Li2MgSiTe3Se in Pc / hybrid DFT (HSE06) / computed band-gap energy 2.8 eV
OsCaBa₂O₆ in #225 / DFT (PBEsol) / cell volume per atom 14 Å³ per atom; vs measured: volume = 14.60 Å³/atom (diffraction)
ordered In₀.₅Ga₀.₅N in #122, H interstitial (Hᵢ) / DFT (r2SCAN) (remark: may include the filling of a band) / H binding energy (one added atom) -1.42 eV
rock salt BaO in #225 / DFT (r2SCAN) / r2SCAN electronic dielectric constant 3.88; vs measured: electronic permittivity = 4 (298 K)
Pd₇B₄ in #14 / DFT (r2SCAN) / density ρ 9.59 g/cm³ / decomposition energy (negative if stable) 49 meV per atom / cohesive energy 5.06 eV/atom / DOS at EF 0.20 per eV per atom
InSeO₅H in #2 / HSE06+D3 / computed smallest valence-to-conduction band separation at the same k-point 4.86 eV / computed band gap with SOC 4.86 eV / density ρ 4.37 g/cm³ / decomposition energy (negative if stable) -15 meV per atom
CaRh(OH)Te2 in R3m / r2SCAN+rVV10 / density ρ 6.01 g/cm³ / cohesive energy 4.34 eV/atom
SnZrTl₂S₄ in #15 / r2SCAN+rVV10 / cell volume per atom 25 Å³ per atom
WNa₆N₄ in #137 / DFT (r2SCAN) / magnetization M 0.0 Bohr magnetons per atom
Zr5Ge4 in P63/mcm, interstitial O / DFT (r2SCAN) / O binding energy (one added atom) 2.32 eV / volume change on inserting one O atom 10.7 Å3
CuGa3V4O16 in P2/m / r2SCAN+U / bulk modulus 108 GPa
GaPdBa₂SiP in #25 / r2SCAN+rVV10 / E_form -0.9 eV/atom
ZnCu₂SrSe₃ (111) surface in #62 / DFT (r2SCAN) / surface energy per unit area 0.4 J/m²
SnCdAg₂Se₂S₂ (001) surface in #5 / r2SCAN+rVV10 (remark: on (001), with the saddle 0.78 eV below the gas) / dissociative adsorption barrier of gas-phase H₂S with the functional used in this calculation 0.00 eV
PbO in #129 / DFT (r2SCAN) / density ρ 8.74 g/cm³ / decomposition energy (negative if stable) -196 meV per atom / cohesive energy 4.08 eV/atom; vs measured: density = 9.334 g/cm³ (litharge, tetragonal, X-ray), cohesive energy = 3.4214 eV per atom (red, 0 K)
Hf4Cd3PbN2 in P-3m1 / DFT (LDA) / bulk modulus 129 GPa
Sr7Al4O12Te in P4/mmm / hybrid DFT (HSE06) / computed smallest valence-to-conduction band separation at the same k-point 1.72 eV
Ca2ThMoO4(AsO4)(PO4) in I41md / hybrid DFT (HSE06) / computed band-gap energy 5.6 eV
NaCuMgSnS4 in Pc / hybrid DFT (HSE06) / E_form -0.9 eV/atom
zinc-blende GaSb in F-43m, start: HSE06 / GW (G0W0@HSE06) / computed band-gap energy 1.1 eV; vs measured: band gap = 0.68 eV (zinc-blende, direct)
PbZrRu₂ in #225 / hybrid DFT (HSE06) / computed smallest valence-to-conduction band separation at the same k-point 0.20 eV / computed band gap with SOC 0.09 eV
Ca2MoRe2O12 in C2/c / DFT (r2SCAN) / computed band-gap energy 3.6 eV
AlSF in #131 / DD-r2SCANH / excess of the smallest direct bandgap over the fundamental bandgap at the DD-r2SCANH level 0.33 eV
Ba7GdAlZrTi6O24 in R3m / DFT (r2SCAN) / E_form -3.4 eV/atom
HfO2 in Pbca / DFT (r2SCAN) / magnetization M 0.0 Bohr magnetons per atom
Pb₄O₃Br₂ in #68 / HSE06+D3 / magnetization M 0.0 Bohr magnetons per atom
TbIr2P in P21/c, no spin / DFT (r2SCAN) / cell volume per atom 17 Å³ per atom
RbHf7N8 in R-3m / DFT (r2SCAN) / cell volume per atom 13 Å³ per atom
Mo₂Li₂O₇ (010) surface in #15 / r2SCAN+U+rVV10 / surface energy per unit area 0.4 J/m²
Cr2GeC in Pmmn / DFT (r2SCAN) / site magnetic moment (max.) 2.30 μB / saturation magnetic polarisation Js 0.00 T / absolute DOS spin polarization at EF 0.00 % / energy by which FM order is favored over the best competing order -62 meV per magnetic atom
Co₂FeHf in #123 / DFT (r2SCAN) / modulus of elasticity in shear 94 GPa / Young modulus 238 GPa
NiCuSb2 in P-3m1, (10-12) surface, no spin / DFT (r2SCAN) / surface energy per unit area 0.8 J/m²